Formula & Space group & Case & Theory & Remark & Result & expt. \\
\hline
K2OsCl5Br & I4mm & - & PBE & - & formation energy from the elements -1.17 eV/atom & - \\
monoclinic YSc$_2$GaN$_4$ & C2/m, No. 12 & under uniaxial strain of -1.2% in the [001] direction & r2SCAN & - & calculated minimum direct energy gap 0.814 eV & - \\
Bi3InSeTe5 & Cm & - & LDA & - & formation energy from the elements -0.23 eV/atom & - \\
rhombohedral Bi$_2$OSeTe & R3m, No. 160 & - & PBE+D3 & - & calculated band gap 0.73 eV & - \\
hexagonal KCo$_2$Hg$_9$ & P6/mmm, No. 191 & under uniaxial strain of -1% in the [1-100] direction & PBE & - & total magnetic moment per atom 0.20 Bohr magnetons per atom & - \\
trigonal ZrSiC$_2$ & P3m1, No. 156 & - & PBEsol & - & V/N 13.2 Å^3/atom & - \\
monoclinic Cu$_3$PS$_4$ & Pm, No. 6 & - & PBEsol & - & D(E) averaged from about 0.2 eV below to about 0.2 eV above E$_F$ 0.376 states/eV per atom & - \\
monoclinic In$_2$GaAlN$_4$ & Cm, No. 8 & under uniaxial strain of +1.5% in the [100] direction & HSE06@PBE & - & calculated band gap 1.69 eV & - \\
Mo$_2$SeTe$_3$ & - & 2D form, uniaxial ΔL/L$_0$ = +1% along the in-plane direction orthogonal to a shortest lattice vector & PBEsol & doubtful & valence band maximum below the vacuum level 4.89 eV & - \\
hexagonal HfZrMo$_2$N$_4$ & P-6m2, No. 187 & (0001) plane strained biaxially by +2% & LDA & doubtful: the average over energy may be far from the value at the Fermi level itself, and can even change the other way & D(E) averaged from about 0.4 eV below to about 0.4 eV above E$_F$ 0.335 states/eV per atom & - \\
orthorhombic CrMnAs$_2$ & Pmc2$_1$, No. 26 & - & PBEsol & - & maximum spin magnetic moment on a single atom 1.976 Bohr magnetons & - \\
orthorhombic SnSi$_2$CGe$_2$ & Imm2, No. 44 & under uniaxial strain of +1.6% in the [010] direction & PBE & - & V/N 20.0 Å^3/atom & - \\
HgMnSe2 & P3m1 & - & PBE & - & total magnetic moment per atom 1.25 Bohr magnetons per atom & - \\
GaAs & P63/mmc & - & PBEsol & doubtful: it includes the strain energy of another functional's geometry & ΔE relative to the WZ phase 283.9 meV/atom & - \\
tetragonal Ge$_2$Si & I-4m2, No. 119 & (110) plane strained biaxially by +1% & LDA & doubtful: the gap is so narrow that the bands may be inverted & hole conductivity effective mass (directional harmonic mean) 0.095 m_e & - \\
hexagonal Ta$_6$AlSiC$_4$ & P-6m2, No. 187 & - & PBEsol & - & formation energy from the elements -0.62 eV/atom & - \\
rhombohedral Sr2CuB2O6 & R-3m & at p = 12 GPa & PW91 & - & D(E) averaged from about 0.4 eV below to about 0.4 eV above E$_F$ 0.195 states/eV per atom; spin polarization P close to the Fermi level -80.93 %; maximum spin magnetic moment on a single atom 0.656 Bohr magnetons & - \\
Sc2In3AlN6 & Fmmm & - & PBE & - & calculated band gap 0.68 eV & - \\
tetragonal SrSnRhO$_4$ & I4mm, No. 107 & - & PBEsol & - & V/N 13.1 Å^3/atom & - \\
monoclinic NiSnNb$_2$O$_8$ & C2/m, No. 12 & (001) plane strained biaxially by +0.5% & PET-OMat-S (machine-learned potential) & - & E(ε) − E(0) 0.450 meV/atom; mean biaxial stress (tension positive) 1.016 GPa & - \\
W3Mo5N8 & Cm & +1% biaxial strain in the (001) plane & PBE & - & D(E) averaged from about 0.4 eV below to about 0.4 eV above E$_F$ 0.390 states/eV per atom; E(ε) − E(0) 3.116 meV/atom; mean biaxial stress (tension positive) 4.827 GPa & - \\
PbZrO3 & P4mm & - & PET-MAD-S 1.6 (machine-learned potential) & - & V/N 14.6 Å^3/atom & PbZrO3 (Pbam): volume = 14.25 Å³/atom (300 K, diffraction) \\
In4SbAs3 & P3m1 & +1.6% biaxial strain in the (0001) plane & SevenNet-l3i5 (machine-learned potential) & - & E(ε) − E(0) 3.863 meV/atom; mean biaxial stress (tension positive) 1.218 GPa & - \\
zinc-blende SiGe & - & - & GFN1-xTB (tight binding) & - & effective mass of electrons 0.31 m_e & - \\
rock-salt TiN & - & - & PBE & - & V/N 9.6 Å^3/atom & volume = 9.49 Å³/atom (diffraction) \\
trigonal W$_2$Nb$_2$SeTe$_7$ & P3m1, No. 156 & - & PET-OMat-S (machine-learned potential) & doubtful: it includes the strain energy of another functional's geometry & formation energy from the elements -0.29 eV/atom & - \\
cubic NbCo & Pm-3m, No. 221 & - & PBEsol & - & V/N 14.1 Å^3/atom & - \\
orthorhombic MgCoO$_2$ & Pmc2$_1$, No. 26 & (001) plane strained biaxially by -1.5% & PBEsol & - & lattice parameter a 3.188 Å; lattice parameter b 5.468 Å; c-axis lattice parameter 5.232 Å; theoretical density 4.196 g/cm³; mean NN distance 1.940 Å; shortest O–neighbor distance in the first coordination shell 1.936 Å & - \\
trigonal In$_2$Ga$_4$NSb$_5$ & P3m1, No. 156 & - & PET-OMAD-S (machine-learned potential) & - & V/N 27.5 Å^3/atom & - \\
trigonal RuPtP$_2$F$_2$ & P3m1, No. 156 & P = 1.5 GPa & rev-vdW-DF2 & - & calculated minimum direct energy gap 1.051 eV & - \\
β-InI$_3$ & - & (001) plane strained biaxially by +3% & LDA & - & V/N 39.4 Å^3/atom & - \\
NbMoN2 & Pmm2 & - & PET-OMat-S (machine-learned potential) & - & V/N 10.6 Å^3/atom & - \\